DFT results

1. Tl₂S (dithallium sulfide) [Fd3̄m]: r2SCAN+rVV10 atomic volume 30 Å³ per atom; vs experiment: Tl2S (R3): volume = 28.91 Å³/atom (diffraction)